First-principles data

formula, space group, case, measured, functional, remark, result
SrRuO₃, Cmcm, -, SrRuO3 (Pnma): volume = 12.08 Å³/atom (diffraction), SevenNet-0 (machine-learned potential), -, V/N 12.5 A^3/atom
ordered Sn₀.₅Si₀.₅O₂, Cmmm, "ε_[001] = -1%, uniaxial", -, GW (G0W0 from PBE), -, theoretical Eg 3.76 eV
ordered Ge₀.₂₅Si₀.₇₅O₂, P321, "P321 ordering, 12% unlike pairs", -, MACE-MPA-0+D3(BJ) (machine-learned potential), -, E_f -2.67 eV per atom
Ge₂As₂Te₅, P3̄m1, "P3̄m1 ordering, 0% unlike pairs", -, MACE-MPA-0 (machine-learned potential), doubtful: it includes the strain energy of another functional's geometry, ΔE relative to the P3̄m1 ordered structure (29% unlike pairs) 18.56 meV per atom